| Crystal | Space group | Case | Functional | Remark | Result | experimental value |
|---|---|---|---|---|---|---|
| IrSnO4 | Cmmm | - | PBE | without LO-TO splitting | top optical phonon 727 cm-1 | - |
| Mg8S4Se3Te | P3m1 | neutral S vacancy (site 3 of 4), cell size N_atoms = 48 | PBE | - | calculated widest gap near the Fermi level 1.347 eV; calculated gap between filled and empty levels 1.347 eV | - |
| InMnO3 | P63/mmc | neutral Mn vacancy, cell size N_atoms = 30 | r2SCAN | not the ground state | density of states within about 0.4 eV of the Fermi level 0.081 states/eV per atom; spin polarisation near the Fermi level 99.95 %; net spin moment of the cell 17 μB; largest spin moment on one atom 3.511 μB | - |
| Ga2Al2Bi3As | Fmm2 | - | PBE | doubtful | density of states within about 0.4 eV of the Fermi level 0.050 states/eV per atom | - |
| MgHgSe2 | P3m1 | - | LDA | - | energy of formation -0.7 eV/atom | - |
| (10-10)-oriented La2Pd4CdPb surface | P-3m1 | 4.0 Å thin film | PBEsol | - | work function 3.3 eV | - |
| (001)-oriented rock-salt HfN surface | - | 11.3 Å thin film | PBE | - | density of states within about 0.2 eV of the Fermi level 0.311 states/eV per atom | - |
| Ge2Si | C2/m | (100) surface, 17.8 Å film, hydrogen-capped | PBE | doubtful: it includes the strain energy of another functional's geometry | surface energy relative to the bulk and H2 molecules 0.272 J/m² | - |
| (100)-oriented monoclinic Ga2O3 surface | - | 11.9 Å thin film | PBEsol | - | electron affinity 4.9 eV | electron affinity 4 eV (single crystal, (100) face, photoemission spectroscopy) |
| Mg2GeSiO6 | R3 | - | HSE06@PBE | - | calculated widest gap near the Fermi level 6.868 eV; calculated gap between filled and empty levels 6.868 eV | - |
| InSbSTe2 | R3m | 2D sheet, 2 monolayers | HSE06@PBE | - | calculated band gap 0.9 eV | - |
| W2Ti2C3Si | P-3m1 | Nb substituting for W (6-fold site), x_Nb = 8.33% | PBEsol | - | density of states within about 0.4 eV of the Fermi level 0.396 states/eV per atom | - |
| Mo2SeTe3 | P-6m2 | Cl substituting for Se, 1 of 6 replaced | HSE06 | - | net spin moment of the cell 1 μB; largest spin moment on one atom 0.253 μB | - |
| WMoSe4 | Pmmn | sheet, 1 layer | PBE0@PBE | - | calculated band gap 2.7 eV | Mo0.5W0.5Se2 (monolayer, P63/mmc): optical gap 1.57 eV (monolayer, 300 K, photoluminescence) |
| SnSi3Ge4 | Cm | neutral Ge vacancy (site 6 of 8), 48-atom supercell, referenced to the pure elements | PBE | - | defect formation energy 2.4 eV | - |
| GaS | R-3m | neutral interstitial F atom, in-plane strain: +2.4% biaxial, plane: (0001), cell size: 64 atoms, μ_S at the S-rich limit | PET-MAD-S 1.6+D3(BJ) (machine-learned potential) | - | defect formation energy -3.1 eV | - |
| Li4Mg2SiSn | Cmm2 | neutral Li vacancy (site 1 of 5), cell size N_atoms = 32 | PBE+D3(BJ) | doubtful | net spin moment of the cell 0.000 μB; largest spin moment on one atom 0.000 μB | - |
| PtNiGe2 | P21/m | - | PBEsol | - | density of states within about 0.2 eV of the Fermi level 0.351 states/eV per atom | - |
| chalcopyrite LiInTe2 | I-42d | - | SCAN | doubtful: it includes the strain energy of another functional's geometry | energy of formation -0.7 eV/atom | - |
| NiCuSb2 | P-3m1 | (10-10) surface, 7.0 Å film | AM05 | - | calculated band gap 0.0 eV | - |
| InGa3S4 | P3m1 | Ge substituting for Ga (site 3 of 3), 16.7% Ge | LDA | - | calculated gap between filled and empty levels 0.000 eV | - |
| (0001)-oriented hexagonal La2O3 surface | - | 18.5 Å thin film | PBE | - | mean distance to the nearest neighbour 2.442 Å; distance between the film's outermost nuclei 16.69 Å; shortest distance between two atoms 2.360 Å | - |
| (001)-oriented HfSe2 surface | P21/c | 6.5 Å thin film | PBE | - | electron affinity 4.8 eV | - |
| Si3GeCSn | Cm | - | PET-OMat-S (machine-learned potential) | doubtful: the cell and its end members may not have kept one structure | energy of mixing from Si3Ge2Sn and Si3C2Sn in the Cm structure 36.55 meV/atom | - |